r2SCAN meta-GGA gives phenacite-type Zn2GeO4 (-2% uniaxial strain parallel to [0001]) (remark: without LO-TO splitting) a top zone-centre optical mode of 803 cm-1. Experiment gives unstrained Zn2GeO4 (R-3) a highest zone-centre phonon of 802 cm⁻¹ (micro-Raman).

PBEsol+DMFT gives BaZrPd2Sb2 (P-3m1, #164) (under biaxial strain of +3% in the (0001) plane, other dimensions fixed) a largest lasting magnetic moment of any d shell in the paramagnetic regime of 0.007 Bohr magnetons, an instantaneous d-shell moment (maximum over sites) of 0.688 Bohr magnetons and a quasi-particle mass in units of the bare band mass of 1.007.

DFT (PBEsol) predicts that A15 Mo3Ge (Pm-3n, #223) (remark: doubtful) has a density of states N(E) averaged over approximately EF ± 0.2 eV of 0.439 states/eV per atom.

DFT-LDA predicts that Zr4S6SeTe (P3m1, #156) (lattice parameters set to Pt4S6SeTe values) has a density of states N(E) averaged over approximately EF ± 0.4 eV of 0.253 states/eV per atom.

AM05 gives Cu2Te2Se (C2/m) a density of states N(E) averaged over approximately EF ± 0.2 eV of 0.536 states/eV per atom.

HISS gives SrPd3B (Imma, #74) (lattice parameters set to SrNi3B values) a density of states N(E) averaged over approximately EF ± 0.2 eV of 0.202 states/eV per atom.

r2SCAN meta-GGA gives Fe4TiSi3 (P4/mmm) (-1% biaxial strain in the (001) plane) an a of 3.887 angstrom, a length of lattice vector c of 5.588 angstrom, a ρ_calc of 6.991 g/cm^3, an avg. NN distance rNN of 2.378 angstrom, a shortest center-to-vertex distance in the Ti coordination polyhedron of 2.426 angstrom and a longest Ti–neighbour distance in the first coordination sphere of 2.426 angstrom.

optB86b-vdW predicts that ZrPd7 (Fm-3m) (at 3 GPa) has a density of states N(E) averaged over approximately EF ± 0.2 eV of 0.815 states/eV per atom.

HSE06 hybrid DFT gives SnReS4 (C2/m) a calculated band-gap energy of 0.0 eV.

rev-vdW-DF2 gives Ca3Ag2Ga (P4/mmm, #123) ((100)-plane biaxial strain: -2%) a density of states N(E) averaged over approximately EF ± 0.2 eV of 0.626 states/eV per atom.

DFT-LDA gives B2 RuGa (Pm-3m) (+0.75% biaxial strain in the (001) plane) a density of states N(E) averaged over approximately EF ± 0.2 eV of 0.901 states/eV per atom and a mean carrier speed at the Fermi energy of 4.825 10⁵ m/s.

DFT-LDA gives ScSeTe (P-1) a calculated band-gap energy of 0.0 eV.

HSE06 hybrid DFT predicts that CsY2TlTe4 (P-6m2) has an E_f of -1.4 eV/atom.

DFT (PBEsol) gives Sc2IrCo (P4/mmm) (P4/mmm order with 67% unlike pairs) a density of states N(E) averaged over approximately EF ± 0.4 eV of 0.420 states/eV per atom, a spin polarisation in the vicinity of the Fermi level of 13.81 % and a maximum local spin moment of 0.417 Bohr magnetons.

SevenNet-0 (machine-learned potential) predicts that InAlNSb (P3m1, #156) has a volume per atom of 20 Å³/atom.

rev-vdW-DF2 gives CuAlOSe (P4/nmm) an E_f of -1.2 eV/atom.